Calculated properties

- NaGaTe2 (101) surface (I4/mcm, tetragonal), d_slab = 13.0 Å: HSE06@PBE computed direct band gap 1.528 eV
- W3S3TeSe2 (Cm), sheet, 2 layers: rev-vdW-DF2 computed direct band gap 0.716 eV
- pseudobrookite-type trititanium pentoxide (001) surface, d_slab = 4.9 Å: DFT (LDA) computed direct band gap 0.785 eV [experiment: bulk Ti3O5 (C2/m): band gap 0.14 eV]
- WMoTe4 (Cm), sheet, 4 layers: hybrid DFT (HSE06) computed direct band gap 1.286 eV
- Sr2TiSnO6 (I4/m, tetragonal): HSEsol computed direct band gap 4.587 eV
- CdI2-type hafnium disulphide: hybrid DFT (HSE06) computed direct band gap 2.697 eV
- Mo2S3Se (P21/m, monoclinic): r²SCAN+rVV10 computed direct band gap 1.534 eV
- wurtzite cadmium telluride (11-20) surface, d_slab = 4.6 Å: DFT-PBEsol computed direct band gap 2.288 eV [experiment: CdTe (P63mc): band gap 1.47 eV (film, UV-Vis absorption)]
- Zn5S4Se (100) surface (Imm2, orthorhombic), d_slab = 3.8 Å: PBE0@PBE computed direct band gap 4.630 eV
- cubic argentous oxide (111) surface, d_slab = 10.9 Å: HSEsol computed direct band gap 1.476 eV [experiment: bulk Ag2O (Pn-3m): band gap 1.2 eV (300 K)]
- sodium carbide (NaC) (I41/acd, tetragonal): DFT-PBE computed direct band gap 3.530 eV
- HfSSe (C2/m), sheet, 1 layer: DFT (LDA) computed direct band gap 0.703 eV
- HfSnS4 (110) surface (Imma, orthorhombic), d_slab = 10.2 Å: rev-vdW-DF2 computed direct band gap 1.105 eV
- antimony tritelluride (Sb2Te3) (Pnma, orthorhombic), two-dimensional crystal, number of layers: 2: HSE03 computed direct band gap 0.830 eV
- antimony(III) selenide (Sb2Se3) (Pnma, orthorhombic), two-dimensional crystal, number of layers: 3: DFT (LDA) computed direct band gap 0.797 eV [experiment: bulk Sb2Se3 (orthorhombic, Pnma): smallest direct gap 1.17 eV (298 K)]
- CsCNO (Pnma, orthorhombic): vdW-DF-cx computed direct band gap 4.681 eV